First-principles data

r2SCAN50 predicts that YScO2 (R-3m) has a theoretical widest gap near the Fermi level of 0.400 eV and a theoretical gap between filled and empty levels of 0.400 eV.
BEEF-vdW gives Ga substituting for Ge in Na2TiGeO5 (P4/nmm) (1 in 4) a theoretical widest gap near the Fermi level of 3.440 eV and a theoretical gap between filled and empty levels of 0.000 eV.
HSE06 hybrid DFT gives Ga7P2As3Sb2 (P1) a theoretical widest gap near the Fermi level of 0.955 eV and a theoretical gap between filled and empty levels of 0.955 eV.
DFT (PBEsol) predicts that a neutral Vac_Sr center (site 1 of 2) in Sr5Cu2O8 (strontium copper oxide) (I4/mmm) (simulation box of 45 atoms) (remark: doubtful: the moment doesn't fit the electron count, so bands are partly filled on this k-mesh) has a theoretical widest gap near the Fermi level of 0.507 eV and a theoretical gap between filled and empty levels of 0.000 eV.
HSE06 hybrid DFT predicts that a neutral Vac_Sc center (site 2 of 3) in YSc6InN8 (yttrium scandium indium nitride) (P4/mmm) (simulation box of 32 atoms) (remark: doubtful: the moment doesn't fit the electron count, so bands are partly filled on this k-mesh) has a theoretical widest gap near the Fermi level of 0.844 eV, a theoretical gap between filled and empty levels of 0.000 eV, a net spin moment of the cell of 1.75 μB and a largest spin moment on one atom of 0.297 μB.
HISS predicts that a 2D sheet of AsP has a theoretical widest gap near the Fermi level of 2.805 eV and a theoretical gap between filled and empty levels of 2.805 eV.
When undoped InS (β, orthorhombic, Pnnm) is measured, the band gap is 2.07 eV (indirect). r2SCAN meta-GGA predicts that a Sb_In center in InS (indium sulfide) (Pnnm) (1/16 substitution) has a theoretical widest gap near the Fermi level of 0.480 eV and a theoretical gap between filled and empty levels of 0.480 eV.
HSE06 hybrid DFT gives NaK2SbCl6 (R3) a theoretical widest gap near the Fermi level of 4.173 eV and a theoretical gap between filled and empty levels of 4.173 eV.
GW (G₀W₀@r2SCAN) predicts that a neutral Vac_Ga center in GaInSSe (C2/m) (simulation box of 24 atoms) has a theoretical widest gap near the Fermi level of 1.277 eV.
Experiment gives CdAl2Se4 (I-4) a band gap of 3.08 eV (13 K, optical energy gap). HSE06@PBE gives defect chalcopyrite CdAl2Se4 (I-4) a theoretical widest gap near the Fermi level of 2.966 eV and a theoretical gap between filled and empty levels of 2.966 eV.
AM05+U predicts that Ge substituting for Bi in NaMnBi (P4/nmm) (1 in 8) has a theoretical widest gap near the Fermi level of 0.431 eV and a theoretical gap between filled and empty levels of 0.000 eV.
DD-PBE0 gives Sn substituting for Bi in NaBiZr2O6 (R3) (1 in 4) (remark: doubtful) a theoretical widest gap near the Fermi level of 1.786 eV.